Calculated properties

Task: estimate the GGA-PBEsol result for MgZn2CdO4 (Pm).
Answer: longitudinal speed of sound in a polycrystal 5.436 km/s, transverse speed of sound in a polycrystal 2.321 km/s and elastic Debye temperature 328.3 K

Q: What does GGA-PBE give for zinc-blende ZnS (#216)?
A: The longitudinal speed of sound in a polycrystal is 5.355 km/s, the transverse speed of sound in a polycrystal is 2.904 km/s and the elastic Debye temperature is 354.1 K.
Measurements on ZnS (F-43m) find a longitudinal speed of sound of 5.4 km/s (from the elastic moduli and density), a transverse speed of sound of 2.56 km/s (sphalerite) and a Debye temperature of 300 K (zincblende, 300 K).

Q: What does LDA give for ordered In0.5Ga0.5Sb0.25P0.75 (#35)?
A: The longitudinal speed of sound in a polycrystal is 4.813 km/s, the transverse speed of sound in a polycrystal is 2.656 km/s and the elastic Debye temperature is 305.1 K.

Task: estimate the PBE+D3(BJ) result for B2 CsCl.
Answer: longitudinal speed of sound in a polycrystal 2.734 km/s, transverse speed of sound in a polycrystal 1.561 km/s and elastic Debye temperature 157.1 K
As measured, it has a longitudinal speed of sound of 2.809 km/s (CsCl type, 298 K, Hill average from single-crystal constants, ultrasonic pulse), a transverse speed of sound of 1.586 km/s (CsCl type, 298 K, Hill average from single-crystal constants, ultrasonic pulse) and a Debye temperature of 159 K (CsCl structure, 298 K, from elastic constants).

Task: estimate the PET-OMat-S (machine-learned potential) result for 3C-SiC.
Answer: longitudinal speed of sound in a polycrystal 12.01 km/s, transverse speed of sound in a polycrystal 7.640 km/s and elastic Debye temperature 1143 K
In the lab, it shows a longitudinal speed of sound of 11.2 km/s (cubic) and a Debye temperature of 1200 K (3C). In the lab, SiC (phase not stated) shows a transverse speed of sound of 7640 m/s, or 7.64 km/s (ceramic, density 3.1 g/cm3, acoustic microscopy pulse echo).

Q: What does GGA-PBEsol give for zinc-blende AlAs (#216)?
A: The longitudinal speed of sound in a polycrystal is 5.814 km/s, the transverse speed of sound in a polycrystal is 3.266 km/s and the elastic Debye temperature is 380.9 K.
When AlAs (F-43m) is measured, the longitudinal speed of sound is 5.7 km/s (approximate, derived from GaAs/AlAs superlattice line frequencies with elastic model, along growth axis, Raman folded acoustic phonons) and the Debye temperature is 417 K (cubic, 300 K).

Task: estimate the PET-OMat-S+D3(BJ) (machine-learned potential) result for Al3Ga2InSb6 (#5).
Answer: longitudinal speed of sound in a polycrystal 4.176 km/s, transverse speed of sound in a polycrystal 2.313 km/s and elastic Debye temperature 247.1 K

Q: What does GGA-PBE give for Y2Al5In (I4/mmm)?
A: The longitudinal speed of sound in a polycrystal is 5.758 km/s, the transverse speed of sound in a polycrystal is 3.569 km/s and the elastic Debye temperature is 429.6 K.

Task: estimate the SevenNet-l3i5 (machine-learned potential) result for ordered AlAs0.875P0.125 (#156).
Answer: longitudinal speed of sound in a polycrystal 5.655 km/s, transverse speed of sound in a polycrystal 3.033 km/s and elastic Debye temperature 353.9 K

Task: estimate the GGA-PBEsol result for InN (#216) (remark: doubtful).
Answer: longitudinal speed of sound in a polycrystal 5.414 km/s, transverse speed of sound in a polycrystal 2.666 km/s and elastic Debye temperature 357.9 K
Experimentally, InN (wurtzite, P63mc) has a Debye temperature of 660 K (calorimetric, calorimetry).

Task: estimate the GGA-PBE result for cubic Mg2Ge.
Answer: longitudinal speed of sound in a polycrystal 5.940 km/s, transverse speed of sound in a polycrystal 3.752 km/s and elastic Debye temperature 438.8 K
When Mg2Ge (Fm-3m) is measured, the Debye temperature is 363 K (300 K).

Task: estimate the MACE-MPA-0 (machine-learned potential) result for In2B2As3P (Fmm2) (remark: doubtful: it relaxed to a cell whose proportions differ from the given one's by over 8%).
Answer: longitudinal speed of sound in a polycrystal 4.276 km/s, transverse speed of sound in a polycrystal 2.016 km/s and elastic Debye temperature 248.2 K

Q: What does GGA-PBE give for K4AgAuBi2 (C2/m)?
A: The longitudinal speed of sound in a polycrystal is 2.245 km/s, the transverse speed of sound in a polycrystal is 1.217 km/s and the elastic Debye temperature is 121.6 K.

Task: estimate the GGA-PBEsol result for HgTe (#216) (remark: doubtful).
Answer: longitudinal speed of sound in a polycrystal 2.702 km/s, transverse speed of sound in a polycrystal 1.209 km/s and elastic Debye temperature 124.6 K
In the lab, it shows a longitudinal speed of sound of 2.76 km/s (298 K) and a Debye temperature of 144 K (sphalerite, 0 K).

Task: estimate the PET-OMAD-S (machine-learned potential) result for zinc-blende SiGe (F-43m).
Answer: longitudinal speed of sound in a polycrystal 5.923 km/s, transverse speed of sound in a polycrystal 3.429 km/s and elastic Debye temperature 409.4 K

Task: estimate the GGA-PBEsol result for CdO (#225) (remark: doubtful).
Answer: longitudinal speed of sound in a polycrystal 5.040 km/s, transverse speed of sound in a polycrystal 2.397 km/s and elastic Debye temperature 341.3 K
When it is measured, the Debye temperature is 415 K (cubic).

Q: What does GGA-PBE give for CuAg3Br4 (P-43m)?
A: The longitudinal speed of sound in a polycrystal is 2.786 km/s, the transverse speed of sound in a polycrystal is 1.076 km/s and the elastic Debye temperature is 117.9 K.

Q: What does r²SCAN give for FeLaO3 (#221) (remark: doubtful)?
A: The longitudinal speed of sound in a polycrystal is 6.175 km/s, the transverse speed of sound in a polycrystal is 3.491 km/s and the elastic Debye temperature is 509.1 K.

Q: What does LDA give for ordered Ba0.25Sr0.75Cl2 (#221)?
A: The longitudinal speed of sound in a polycrystal is 4.307 km/s, the transverse speed of sound in a polycrystal is 2.093 km/s and the elastic Debye temperature is 232.2 K.

Task: estimate the GGA-PBEsol result for tiemannite (HgSe) (remark: doubtful).
Answer: longitudinal speed of sound in a polycrystal 2.913 km/s, transverse speed of sound in a polycrystal 1.231 km/s and elastic Debye temperature 134.9 K
In experiments on it, the Debye temperature is 151 K (from elastic constants, 10 MHz pulse-echo elastic constants).

Q: What does PBE+D4 give for Ba4TeSe3 (Pm-3m)?
A: The longitudinal speed of sound in a polycrystal is 3.555 km/s, the transverse speed of sound in a polycrystal is 2.027 km/s and the elastic Debye temperature is 200.2 K.

Q: What does GGA-PBEsol give for ordered Co2Hf0.5Zr0.5Si2 (#65)?
A: The longitudinal speed of sound in a polycrystal is 6.769 km/s, the transverse speed of sound in a polycrystal is 3.868 km/s and the elastic Debye temperature is 543.4 K.

Q: What does PET-MAD-S 1.6 (machine-learned potential) give for ordered Ge0.8Sn0.1Si0.1 (#8)?
A: The longitudinal speed of sound in a polycrystal is 4.639 km/s, the transverse speed of sound in a polycrystal is 2.677 km/s and the elastic Debye temperature is 307.9 K.

Task: estimate the Stillinger-Weber (force field) result for zinc-blende CdTe (#216).
Answer: longitudinal speed of sound in a polycrystal 3.435 km/s, transverse speed of sound in a polycrystal 1.843 km/s and elastic Debye temperature 189.2 K
Experimentally, CdTe (F-43m) has a longitudinal speed of sound of 3.35 km/s (zincblende), a transverse speed of sound of 1.7 km/s (zincblende, 300 K) and a Debye temperature of 164 K (sphalerite, 0 K).